First-principles data

compound, space group, system, functional, remark, result, measured
HfS3SeSn, -, "two-dimensional crystal, +2% uniaxial strain along a shortest lattice vector", HSE06, -, E_vac − E_CBM 6.02 eV, -
LiRhIn2, Fm-3m, -, PBEsol, -, lowest q = 0 optical phonon frequency ν_opt (minus sign if imaginary) 141.5 1/cm, -
tetragonal SSeSn2, P4/mmm, -0.8% uniaxial strain along [100], PBE, without LO-TO splitting, highest Γ-point phonon frequency 91 1/cm, -
Hf2WTi2C5, R3m, +2.25% uniaxial strain along [1-100], MACE-MPA-0 (machine-learned potential), -, "energy relative to the unstrained structure 7.186 meV/atom; σ (uniaxial, tension positive) 9.118 GPa", -
Ti4Se3Te5, Pm, -, r²SCAN+D3(BJ), -, crystallographic density Dx 5.733 g/cm3; nearest-neighbor distance averaged over all atoms 2.633 Å; cell length a 6.381 Å; length of lattice vector b 3.669 Å; c-axis length 13.30 Å; lattice angle β of the conventional cell 97.44 deg, -
rhombohedral CoPd, R-3m, -, MEAM (force field), not the ground state, V/N 13.2 A^3/atom, -
orthorhombic Mn3O8V, Pmmm, "+1.5% biaxial strain in the (010) plane, other dimensions held", PBE, doubtful, calculated band-gap energy 0.00 eV, -
hexagonal BrLiNV, P-6m2, at 4 GPa, vdW-DF-cx, -, magnetic moment per atom 0.08 μB/atom, -
K2Sr3La2O7, Immm, +1.2% uniaxial strain along [100], PBEsol, -, cell length a 3.804 Å; length of lattice vector b 4.954 Å; c-axis length 27.05 Å; crystallographic density Dx 4.763 g/cm3; nearest-neighbor distance averaged over all atoms 2.406 Å; shortest O–X distance (X in the first shell) 2.296 Å, -
Al4PAs3, Pmm2, on the lattice of Ga4PAs3, PBEsol, -, effective mass of electrons 0.30 m0, -
cubic CRh3Y, Pm-3m, "+3% uniaxial strain along [111], other dimensions held", PBE, without LO-TO splitting, highest Γ-point phonon frequency 290 1/cm, -
3R-WS2, R3m, -, rev-vdW-DF2, -, bulk elastic modulus 59 GPa, WS2 (P63/mmc): bulk modulus = 61 GPa
CdCu3S2Se2, P3m1, -, PET-OMAD-S (machine-learned potential), -, lowest q = 0 optical phonon frequency ν_opt (minus sign if imaginary) 30.13 1/cm, -
Sb2SeTe2, -, two-dimensional crystal, r2SCAN, doubtful, E_vac − E_CBM 4.61 eV, -
orthorhombic CSeSnZn, I212121, -1.5% uniaxial strain along [010], PBEsol+U, -, "energy relative to the unstrained structure 0.868 meV/atom; σ (uniaxial, tension positive) -0.956 GPa", -
monoclinic ReS8TaW2, P2/m, -, r²SCAN+D3(BJ), -, V/N 18.2 A^3/atom, -
rhombohedral MgO4Sc2, R3m, -, rigid-ion Morse (force field), -, lowest q = 0 optical phonon frequency ν_opt (minus sign if imaginary) 125.3 1/cm, -
hexagonal NbReS4, P-6m2, -, r²SCAN+rVV10, -, density of electronic states g(E) within roughly 0.2 eV on either side of the Fermi level 0.570 states/eV per atom; spin polarisation of the electronic states near the Fermi level 15.15 %; largest local spin magnetic moment μ_spin 0.304 μB, -
cubic Mg2SiO4 (magnesium orthosilicate), Fd-3m, -, MACE-MPA-0 (machine-learned potential), without LO-TO splitting, highest Γ-point phonon frequency 770 1/cm, "highest zone-centre phonon = 837 cm⁻¹ (spinel, powder, micro-Raman)"
rhombohedral Ge3N8Si3, R3, "-4.5% biaxial strain in the (0001) plane, other dimensions held", MACE-MPA-0+D3(BJ) (machine-learned potential), -, energy relative to the unstrained structure 78.14 meV/atom; avg. in-plane stress (+ = tension) -27.98 GPa, -
layered Li2MnO3, C2/m, "+1.6% uniaxial strain along [010], other dimensions held", PBE+U, -, largest local spin magnetic moment μ_spin 2.932 μB, "unstrained Li2MnO3 (C2/m): ordered moment = 2.296 μB (single crystal, for Mn, 10 K, single-crystal neutron diffraction)"
tetragonal GeSn, I-4m2, at 2 GPa, PBEsol, -, density of electronic states g(E) within roughly 0.2 eV on either side of the Fermi level 0.413 states/eV per atom; mean Fermi speed 12.86 10⁵ m/s, -
B20 iron monosilicide, -, -, r2SCAN, -, V/N 10.7 A^3/atom, -
trigonal MgO4Zn3, P3m1, -1% biaxial strain in the (0001) plane, PBEsol, doubtful, static dielectric constant 8.6, -
cubic Tl3TaSe4 (thallium tantalum selenide), I-43m, -, WC, doubtful, direction-averaged hole mass mh (harmonic mean) 1.016 m0, -
cubic BiGa4Sb3, P-43m, -, PBEsol, -, density of electronic states g(E) within roughly 0.2 eV on either side of the Fermi level 0.024 states/eV per atom, -
tetragonal Ge2O6TiZr, I4mm, -, PBE0, -, calculated minimum vertical band gap 4.441 eV, -
rhombohedral Bi2FeLuO6, R3, -, PBE, -, V/N 14.2 A^3/atom, -
CsCr2P2, I4/mmm, -, PBEsol, -, crystallographic density Dx 4.458 g/cm3; nearest-neighbor distance averaged over all atoms 2.571 Å; cell length a 3.973 Å; c-axis length 14.11 Å; average distance from the Cr site to its 4 nearest neighbors 2.294 Å, -
orthorhombic CoNiSi2, Pmn21, -1.5% biaxial strain in the (100) plane, GFN1-xTB (tight binding), -, energy relative to the unstrained structure 3.330 meV/atom; avg. in-plane stress (+ = tension) -2.328 GPa, -
GaSb (gallium antimonide), -, on the lattice of AlSb, PBEsol, -, nearest-neighbor distance averaged over all atoms 2.671 Å; average distance from the Ga site to its 4 nearest neighbors 2.671 Å, -
Sc2O3, P-3m1, -, r2SCAN, -, ΔHf -3.75 eV/atom, "Sc2O3 (Ia-3): formation enthalpy = -1908 kJ/mol (298 K, Kubaschewski thermochemical tables)"